{"compound": "rhombohedral Pd4Sb4Te3Se", "space_group": "R3, no. 146", "method": "PET-MAD-S 1.6 (machine-learned potential)", "cell volume per atom [Å³ per atom]": 23.6}
{"compound": "monoclinic Sc2GaIn3N6", "space_group": "C2/m, no. 12", "method": "PBEsol", "cell volume per atom [Å³ per atom]": 11.6}
{"compound": "rhombohedral Hg2SeTe", "space_group": "R3m, no. 160", "method": "PBE", "cell volume per atom [Å³ per atom]": 33.8}
{"compound": "monoclinic MgHgZn2S4", "space_group": "Pm, no. 6", "method": "PET-OMAD-S (machine-learned potential)", "cell volume per atom [Å³ per atom]": 21.4}
{"compound": "tetragonal WNi", "space_group": "P4/mmm, no. 123", "method": "PBEsol", "cell volume per atom [Å³ per atom]": 13.0}
{"compound": "Al2In2P2AsSb", "space_group": "Pm", "method": "PBEsol", "cell volume per atom [Å³ per atom]": 25.5}
{"compound": "hexagonal AgAuIn2O4", "space_group": "P-6m2, no. 187", "method": "MACE-MPA-0 (machine-learned potential)", "cell volume per atom [Å³ per atom]": 15.6}
{"compound": "WMnCo2P2", "space_group": "Pmn21", "method": "SevenNet-l3i5 (machine-learned potential)", "cell volume per atom [Å³ per atom]": 11.8}
{"compound": "CuAu-ordered InGaSb2", "space_group": "P-4m2, no. 115", "method": "LDA", "cell volume per atom [Å³ per atom]": 30.7}
{"compound": "hcp Mg", "method": "PET-OMat-S (machine-learned potential)", "cell volume per atom [Å³ per atom]": 22.7, "measured": "volume = 23.24 Å³/atom (diffraction)"}
{"compound": "cubic AgF", "space_group": "Pm-3m, no. 221", "method": "PBE", "cell volume per atom [Å³ per atom]": 13.9, "measured": "AgF (Fm-3m): volume = 14.89 Å³/atom (diffraction)"}
{"compound": "C1b NiMnSb", "method": "PBEsol", "cell volume per atom [Å³ per atom]": 16.4, "measured": "volume = 17.29 Å³/atom (diffraction)"}
{"compound": "Cd2SeTe", "space_group": "P3m1", "method": "bond-order (force field)", "cell volume per atom [Å³ per atom]": 30.7}
{"compound": "NaCl-type SrS", "method": "AM05", "cell volume per atom [Å³ per atom]": 26.9, "measured": "volume = 27.26 Å³/atom (diffraction)"}
{"compound": "TaNbMoCo9", "space_group": "R3m", "method": "SevenNet-l3i5 (machine-learned potential)", "cell volume per atom [Å³ per atom]": 11.9}
{"compound": "trigonal ZrTa2C3", "space_group": "P-3m1, no. 164", "method": "MACE-MPA-0 (machine-learned potential)", "cell volume per atom [Å³ per atom]": 11.7}
{"compound": "hexagonal ZrScAg6", "space_group": "P-6m2, no. 187", "method": "PBEsol", "cell volume per atom [Å³ per atom]": 17.9}
{"compound": "monoclinic PtNiGeSi", "space_group": "P21/m, no. 11", "method": "r2SCAN+rVV10", "cell volume per atom [Å³ per atom]": 14.1}
{"compound": "orthorhombic CsRbSnClI5", "space_group": "Imm2, no. 44", "method": "PBE", "cell volume per atom [Å³ per atom]": 46.3}
{"compound": "trigonal ZrV2N3", "space_group": "P-3m1, no. 164", "method": "PBEsol", "cell volume per atom [Å³ per atom]": 9.5}
{"compound": "monoclinic Sc2O3", "method": "rigid-ion Morse (force field)", "cell volume per atom [Å³ per atom]": 11.6, "measured": "Sc2O3 (Ia-3): volume = 11.96 Å³/atom (diffraction)"}
{"compound": "FeTeS", "space_group": "Pmn21", "method": "PET-OMat-S (machine-learned potential)", "cell volume per atom [Å³ per atom]": 17.4}
{"compound": "trigonal CdHgZn2S4", "space_group": "P3m1, no. 156", "method": "r²SCAN", "cell volume per atom [Å³ per atom]": 22.6}
{"compound": "orthorhombic ZrTiSi2", "space_group": "Pmn21, no. 31", "method": "PBE", "cell volume per atom [Å³ per atom]": 16.4}